Calculated properties

hcp Zn by MS2 → average volume per atom 14.1 Å³ per atom [experimental value: volume = 15.21 Å³/atom (diffraction)]
monoclinic In4TeSSe2 in Cm by HSE06@PBE → theoretical VBM–CBM gap 0.82 eV
orthorhombic InGaPAs in Pmn2_1 by LDA (remark: doubtful: it includes the strain energy of another functional's geometry) → E_form -0.26 eV per atom
YScInN3 in P3m1, (11-20) surface, 10.0 Å film by GGA-PBEsol → VBM depth below vacuum 3.72 eV
NbMoS4 in P-6m2, Sb substituting for Nb, under +3% of biaxial strain in the (0001) plane, 1 in 4 by PET-OMat-S (machine-learned potential) (remark: doubtful: it includes the strain energy of another functional's geometry) → substitutional energy 4.75 eV
monoclinic SnGeSi14 in Cm by GGA-PBE (remark: doubtful: the gap is so narrow that the bands may be inverted) → conduction-band effective mass 0.26 m_e
orthorhombic PbHfS3 in Pnma by GGA-PBE (remark: doubtful: it includes the strain energy of another functional's geometry) → E_form -1.15 eV per atom
Ga2AlSbAs2 in P3m1, (11-20) surface, 8.2 Å film by HSE → VBM depth below vacuum 5.29 eV
CsCl-type FeRh(110), thickness t = 10.6 Å by GGA-PBE → electronic DOS in a window of about ±0.2 eV centered on the Fermi energy 0.816 states/eV per atom, spin polarisation in the vicinity of the Fermi level -68.70 %, largest atomic spin magnetic moment 3.267 μ_B
zinc-blende CdS(110), thickness t = 8.4 Å by PBE+D3(BJ) (remark: doubtful: it includes the strain energy of another functional's geometry) → E_surf 0.53 J m⁻²
Sc2O3 in P-3m1, (0001) surface, 5.6 Å film by WC (remark: doubtful: it includes the strain energy of another functional's geometry) → E_surf 0.62 J m⁻²
face-centered cubic Li by PET-OMat-S (machine-learned potential) → Voigt–Reuss–Hill shear modulus 6.27 GPa, modulus of elasticity (Hill average) 16.55 GPa, elastic modulus C11 18.45 GPa, elastic modulus C12 13.77 GPa, elastic modulus C44 11.81 GPa, νH 0.320 [experimental value: Li (bcc, Im-3m): Young's modulus = 11.7 GPa, Poisson's ratio = 0.36; Li (β (bcc, A2), Im-3m): shear modulus = 4.2 GPa]
WMo3Se6Te2 in P3m1, Bi substituting for Te (site 1 of 2), 1 in 6 by PBE+D3(BJ) → substitutional energy 1.24 eV
Si5GeN8 in Pm, O substituting for N (site 1 of 8), 1 in 16 by GGA-PBEsol (remark: doubtful: it includes the strain energy of another functional's geometry) → substitutional energy 0.07 eV
hexagonal Cs2GeCS in P-6m2, Ge-site Sb (Sb_Ge), 1/7 substitution by GGA-PBEsol → electronic DOS in a window of about ±0.4 eV centered on the Fermi energy 0.441 states/eV per atom
NbS in P-6m2 by PET-OMat-S (machine-learned potential) → average volume per atom 15.8 Å³ per atom [experimental value: volume = 15.55 Å³/atom (diffraction)]
rock-salt TaC(001), thickness t = 4.5 Å by PET-OMat-S (machine-learned potential) → E_surf 1.42 J m⁻² [experimental value: TaC (phase not stated): mean surface energy = 1.29 J/m² (1373 K)]
trigonal SiGe3O8 in P3m1 by SCAN (remark: doubtful: it includes the strain energy of another functional's geometry) → E_form -1.94 eV per atom
cubic CoAl in P2_13, neutral antisite Co on the Al sublattice (Co_Al), in the aluminum-rich limit, using a cell of 32 atoms by MACE-MPA-0 (machine-learned potential) → formation energy E_f 2.45 eV
trigonal Y3Sc2GaN6 in P3m1, neutral Y monovacancy (V_Y) (site 3 of 3), calculated in a cell of 36 atoms by LDA (remark: doubtful: the moment doesn't fit the electron count, so bands are partly filled on this k-mesh) → net spin magnetization integrated over the cell 1.7 μ_B, largest atomic spin magnetic moment 0.297 μ_B
rhombohedral Ge4Te3Se in R3m by GGA-PBEsol → average volume per atom 25.3 Å³ per atom
rhombohedral CoNiSi4 in R-3m, neutral antisite Co on the Ni sublattice (Co_Ni), 24 atoms per supercell, pure elements as reference by LAK (remark: doubtful: it includes the strain energy of another functional's geometry) → formation energy E_f 0.10 eV
rock-salt MgO(110), thickness t = 11.9 Å by GGA-PBE → VBM depth below vacuum 4.66 eV [experimental value: MgO (Fm-3m): ionisation energy = 6.7 eV (MIES)]
trigonal Hf2ZrS3Se3 in P3m1 by LDA → theoretical max. energy gap near EF 0.505 eV, theoretical E_LUMO − E_HOMO 0.505 eV
monoclinic WGeSi(001) in C2/m, thickness t = 18.3 Å by GGA-PBE → theoretical VBM–CBM gap 0.00 eV
hexagonal MoPtTe4 in P-6m2, Mo-site Fe (Fe_Mo), 1/4 substitution by rVV10 → electronic DOS in a window of about ±0.4 eV centered on the Fermi energy 0.592 states/eV per atom, spin polarisation in the vicinity of the Fermi level 3.57 %, net spin magnetization integrated over the cell 2.259 μ_B, largest atomic spin magnetic moment 2.128 μ_B
orthorhombic IrNiGeSi in Pmc2_1 by GGA-PBEsol → average volume per atom 13.6 Å³ per atom
Cs2CdHgCl6 in Fm-3m by GGA-PBE → highest Gamma-point phonon wavenumber of the calculated cell 257.3 1/cm
monoclinic AgO by r²SCAN → average volume per atom 13.5 Å³ per atom [experimental value: volume = 13.33 Å³/atom (diffraction)]
willemite-II Si3N4 by HSE → theoretical max. energy gap near EF 5.430 eV, theoretical E_LUMO − E_HOMO 5.430 eV [experimental value: Si3N4 (amorphous): band gap = 5.0 eV (stoichiometric)]
Ti4MoWNi2Si8 in Cm by PET-OMat-S (machine-learned potential) → Voigt–Reuss–Hill shear modulus 68.17 GPa, modulus of elasticity (Hill average) 178.6 GPa, highest Gamma-point phonon wavenumber of the calculated cell 467.2 1/cm, formation energy referenced to the Pm phases of Ti2MoNiSi4 and Ti2WNiSi4 -0.416 meV/atom
δ′-NbN in P63/mmc, (10-10) surface, 5.2 Å film by GGA-PBE → work function Φ 3.52 eV [experimental value: NbN (phase not stated): work function = 3.92 eV]